Calculated properties

Q: What does PBEsol give for NaInS$_2$ (No. 166)?
A: The incompressibility is 51 GPa.

Q: What does PBE give for epsilon-hafnium dihydride (No. 139)?
A: The incompressibility is 148 GPa.

Q: What does PBEsol give for CaBe$_2$As$_2$ (No. 164)?
A: The formation energy is -0.6 eV/atom.

Task: estimate the GFN1-xTB (tight binding) result for rock-salt lead selenide.
Answer: mean atomic volume 26 Å3/atom
Experimentally, it has a volume of 28.71 Å³/atom (diffraction).

Task: estimate the MACE-MPA-0 (machine-learned potential) result for zinc-blende SnGe (biaxial ε$_∥$ = -0.8%, (001) plane).
Answer: strain energy 0.694 meV/atom and mean in-plane stress σ$_∥$ (positive = tensile) -0.492 GPa

Task: estimate the GFN1-xTB (tight binding) result for zinc-blende BP (F-43m) (-3% biaxial strain in the (111) plane).
Answer: hole effective mass m$_h$* harmonically averaged over directions 0.254 m_e, strain energy 29.83 meV/atom and mean in-plane stress σ$_∥$ (positive = tensile) -14.06 GPa

Q: What does PBEsol give for Nb$_2$AlC MAX phase (uniaxially strained by +3.6% along [0001], zero transverse strain)?
A: The average nearest-neighbour interatomic distance is 2.370 Å, the min. C–1NN distance is 2.181 Å and the maximum first-shell bond length around carbon is 2.181 Å.

Task: estimate the PBEsol result for AuGa2 (Fm-3m) (-1.2% uniaxial strain along [001]).
Answer: ρλ perpendicular to the c-axis 10.10 10⁻¹⁶ Ω m², c-axis resistivity–mean free path product 10.38 10⁻¹⁶ Ω m², strain energy 0.126 meV/atom and tension-positive uniaxial stress -0.314 GPa

Q: What does PET-OMAD-S (machine-learned potential) give for HfZrC2 (P4/mmm)?
A: The incompressibility is 224 GPa.

Q: What does PBEsol give for NaCl-type potassium iodide (external pressure of 3 GPa)?
A: The mean atomic volume is 37 Å3/atom.
In the lab, KI (Fm-3m) at ambient pressure shows a volume of 44.09 Å³/atom (diffraction).

Task: estimate the PET-MAD-S 1.6 (machine-learned potential) result for zinc-blende beryllium telluride (biaxial ε$_∥$ = -1.6%, (001) plane).
Answer: mean atomic volume 22 Å3/atom

Task: estimate the PET-OMAD-S (machine-learned potential) result for TaMo2 (I4/mmm) (on the lattice of WMo2).
Answer: isotropic shear modulus μ (Hill approximation) 92.71 GPa, aggregate Young's modulus Y (VRH) 249.4 GPa, single-crystal elastic constant C11 433.0 GPa, single-crystal elastic constant C12 186.4 GPa, single-crystal elastic constant C13 190.6 GPa and single-crystal elastic constant C33 417.1 GPa

Q: What does rev-vdW-DF2 give for HfSiC$_2$ (No. 160) (remark: doubtful)?
A: The electron band mass is 0.47 m_e.

Q: What does PET-OMAD-S (machine-learned potential) give for Ca3NSb (Pm-3m)?
A: The mean atomic volume is 22 Å3/atom.
Experimentally, it has a volume of 22.87 Å³/atom (diffraction).

Task: estimate the PBEsol result for CsCl-type RhIn.
Answer: density of states within about 0.2 eV of the Fermi energy 0.564 states/eV per atom, Fermi-surface average of v$_F$ 4.045 10⁵ m/s, Drude ħω_p (rms average over x, y and z) 4.979 eV and product of resistivity and electron mean free path, averaged over directions 12.04 10⁻¹⁶ Ω m²

Q: What does PBEsol give for Ga$_4$SbAs$_3$ (No. 215)?
A: The hardness (Vickers, empirical estimate) is 5.786 GPa, the polycrystalline P-wave velocity is 4.606 km/s, the polycrystalline shear wave velocity is 2.670 km/s and the Debye temperature derived from elastic moduli is 305.2 K.

Task: estimate the PBEsol result for TiMoGe$_4$ (No. 123).
Answer: theoretical density 7.915 g/cc, average nearest-neighbour interatomic distance 2.705 Å, unit-cell parameter a 3.297 Å, cell length c 8.383 Å and Ti-site bond length averaged over the 10 nearest neighbours 2.743 Å

Q: What does PBE+D3 give for zinc-blende aluminum antimonide (biaxial ε$_∥$ = +3%, (110) plane)?
A: The mean atomic volume is 31 Å3/atom.
Experimentally, unstrained AlSb (F-43m) has a volume of 28.86 Å³/atom (diffraction).

Q: What does PET-OMAD-S (machine-learned potential) give for YCdPb (No. 216)?
A: The lowest zone-center optical phonon frequency (negative if imaginary) is 97.48 cm⁻¹.

Task: estimate the PBEsol result for gold (No. 139).
Answer: ρλ perpendicular to the c-axis 8.350 10⁻¹⁶ Ω m² and c-axis resistivity–mean free path product 8.504 10⁻¹⁶ Ω m²

Task: estimate the PBEsol result for anatase titanium dioxide (external pressure of 1.5 GPa).
Answer: unit-cell parameter a 3.769 Å, cell length c 9.508 Å, theoretical density 3.928 g/cc, average nearest-neighbour interatomic distance 1.926 Å, min. O–1NN distance 1.926 Å and maximum first-shell bond length around oxygen 1.980 Å
As measured, TiO2 (anatase, I41/amd) at ambient pressure has a = 3.793, c = 9.512 Å and a density of 3.84 g/cm³ (theoretical density).

Task: estimate the PBEsol on HSE06 bands with spin–orbit coupling result for wurtzite silicon carbide (biaxial ε$_∥$ = -0.5%, (10-10) plane).
Answer: mean mobility of electrons over crystal directions at 300 K 1589 cm²/Vs, electron mobility at 300 K averaged over directions in the strained plane 1719 cm²/Vs, electron mobility μ$_⊥$ (perpendicular to the strained plane, T = 300 K) 1330 cm²/Vs, Tr(μ$_h$)/3 at T = 300 K 195.1 cm²/Vs, average hole mobility in the strained plane at 300 K 237.3 cm²/Vs and out-of-plane hole mobility at 300 K (normal to the strain plane) 110.6 cm²/Vs
In the lab, SiC (4H) shows an electron mobility of 1000 cm²/(V s) (n-type, approximate). In the lab, unstrained SiC (4H, P63mc) shows a hole mobility of 120 cm²/(V s) (300 K, maximum).

Task: estimate the optB88-vdW result for TiCoCu2 (P4mm).
Answer: Fermi-surface average of v$_F$ 2.658 10⁵ m/s

Q: What does LDA give for rock-salt rubidium iodide (external pressure of 2 GPa)?
A: The theoretical VBM–CBM gap is 4.0 eV.
Experimentally, RbI (rocksalt, Fm-3m) at ambient pressure has a band gap of 6.1 eV.

Task: estimate the PBE result for B2 IrAl (No. 221) (remark: doubtful).
Answer: density of states within about 0.2 eV of the Fermi energy 0.288 states/eV per atom and Fermi-surface average of v$_F$ 4.367 10⁵ m/s

Task: estimate the r2SCAN result for Zr2Ni (I4/mcm) (at 6 GPa).
Answer: density of states within about 0.2 eV of the Fermi energy 0.898 states/eV per atom, Drude ħω_p (rms average over x, y and z) 3.461 eV, Drude plasma frequency for light polarized in the basal plane 3.644 eV, ħω_p,c 3.062 eV, product of resistivity and electron mean free path, averaged over directions 12.87 10⁻¹⁶ Ω m² and ρλ perpendicular to the c-axis 12.23 10⁻¹⁶ Ω m²

Q: What does GLLB-SC give for K$_4$ZnAs$_2$ (No. 166)?
A: The theoretical min. direct gap is 2.783 eV.

Task: estimate the PBEsol result for FeSi-type PtAl.
Answer: unit-cell parameter a 4.868 Å, theoretical density 12.78 g/cc, average nearest-neighbour interatomic distance 2.596 Å, min. Al–1NN distance 2.596 Å and maximum first-shell bond length around aluminum 2.613 Å
As measured, it has a = 4.866 Å (FeSi type) and a density of 12.8 g/cm³ (X-ray).

Q: What does LDA give for ZnTe (F-43m) (at 1 GPa)?
A: The hole effective mass m$_h$* harmonically averaged over directions is 0.188 m_e.
In the lab, ZnTe (F-43m) at ambient pressure shows a hole mass of 0.65 m_e (298 K).

Q: What does PBEsol give for Hf$_2$NbC$_2$N (No. 156)?
A: The formation energy is -1.1 eV/atom.

Q: What does AM05 give for NaCl-type scandium arsenide?
A: The incompressibility is 92 GPa.

Q: What does PBE give for beta-lead(II) fluoride?
A: The theoretical min. direct gap is 4.408 eV.
Experimentally, it has a band gap of 5.0 eV (CaF2 type, approximate).